DFT results

Calculations on Sn₅SSe₂Te₂ in Imm2 (+1% biaxial strain in the (100) plane) with PET-OMat-S (machine-learned potential) yield an average volume per atom of 30.0 Å³/atom.
Calculations on PdNiSn₂ in P2₁/m with PET-OMat-S (machine-learned potential) yield an average volume per atom of 18.6 Å³/atom.
Calculations on CuGaSeTe in Cc (+1% biaxial strain in the (100) plane) with DFT (PBE) yield an average volume per atom of 25.8 Å³/atom.
Calculations on WVSTe₃ in P3m1 with rVV10 yield an average volume per atom of 24.3 Å³/atom.
Calculations on PbSi₅C₄Ge₂ in Pmm2 with DFT (PBE) yield an average volume per atom of 15.0 Å³/atom.
With GFN1-xTB (tight binding), we obtain for NbMoS₃Se in P3m1 (-2.4% biaxial strain in the (10-10) plane) an average volume per atom of 16.6 Å³/atom.
Calculations on Pt₃NiAl₄ in R3 (+1% biaxial strain in the (0001) plane) with DFT (PBEsol) yield an average volume per atom of 14.0 Å³/atom.
Calculations on ZrGeSiO6 in P2 with PET-OMat-S (machine-learned potential) yield an average volume per atom of 18.6 Å³/atom.
With optB88-vdW, we obtain for TaMo3As4 in P-6m2 (-1% uniaxial strain along [0001]) an average volume per atom of 17.0 Å³/atom.
Calculations on ordered Sn₀.₁₂₅Ge₀.₁₂₅Si₀.₇₅ in Amm2 with DFT (r2SCAN) yield an average volume per atom of 22.0 Å³/atom.
Calculations on EuFeCo4 in Immm with PBE+U yield an average volume per atom of 14.6 Å³/atom.
Calculations on Fe₅ZnO₈ in F-43m (+0.5% uniaxial strain along [111]) with MACE-MPA-0 (machine-learned potential) (remark: not the ground state) yield an average volume per atom of 11.6 Å³/atom.
With rigid-ion Morse (force field), we obtain for Zn₂SnGeO₆ in R3 (-1.5% biaxial strain in the (0001) plane) an average volume per atom of 10.0 Å³/atom.
With bond-order (force field), we obtain for ZnTe in P6₃mc (at 4 GPa) an average volume per atom of 25.9 Å³/atom. Experimentally, ZnTe (F-43m) at ambient pressure has a volume of 28.08 Å³/atom (diffraction).
Calculations on AgAl₃ in Cmmm with DFT (r2SCAN) yield an average volume per atom of 16.3 Å³/atom.
Calculations on NbMoS₄ in P-6m2 (+1% uniaxial strain along [1-100]) with DFT (LDA) yield an average volume per atom of 17.7 Å³/atom.